First-principles data

* SnLi2Rb2O4 [C2/m]: r²SCAN Eg (r2SCAN, no SOC) 3.34 eV
* InAgYLa [F-43m]: r²SCAN reflectance at a wavelength of 450 nm 54 %, reflectance at a wavelength of 550 nm 49 %, reflectance at a wavelength of 633 nm 49 %, reflectance at a wavelength of 650 nm 49 %
* IrFe [C2/m]: r²SCAN elastic modulus c46 -11.5 GPa
* KSbCl6 [C2/c]: r2SCAN + SOC hole-band spin splitting 0.00 meV, linear-in-k valence-band spin-splitting parameter 0.00 eV Å, spin splitting of the conduction band 0.00 meV, conduction-band spin-splitting constant α 0.00 eV Å
* W5V6Ti [Immm]: r²SCAN spontaneous magnetization 0.063 T, spin polarization at the Fermi level 7 %
* In4NbMg2 [I4/mmm]: r²SCAN plasma energy 4.79 eV, RMS Fermi velocity 6.60 ×10⁵ m/s, ρλ 15.2 ×10⁻¹⁶ Ω m², min. plasma freq. 4.19 eV, Drude plasma energy (maximum over directions) 5.06 eV, resistivity scaling figure of merit ρλ for the best axis 14.1 ×10⁻¹⁶ Ω m²
* Ca5P4 [Cmce]: r²SCAN average net Bader charge per Ca atom 1.41 e, average net Bader charge per P atom -1.76 e
* Ba5Sb3H [I4/mcm]: r2SCAN+rVV10 E_above_hull 15 meV per atom, cohesive energy of the solid 3.64 eV atom⁻¹, calculated density 5.15 g/cm^3, formation energy E_f calculated with spin–orbit coupling (SOC) -1.217 eV atom⁻¹
* KUP2O8 [R-3]: r2SCAN+U in-plane (ab) electron effective mass 7.0 m_e
* GaTa4SiC2 [P-6m2]: r²SCAN hyperbolic bandwidth 0.00 eV, average interband ε₂ between 800 and 2500 nm 34
* InZn6Sr12 [Im-3]: r²SCAN bulk modulus 19 GPa
* CrAgSe2 [R-3m]: r²SCAN bulk modulus 76 GPa; vs experimental value: CrAgSe2 (R3m): bulk modulus 57.8 GPa (roughly, at room temperature, from ultrasonic speeds of sound)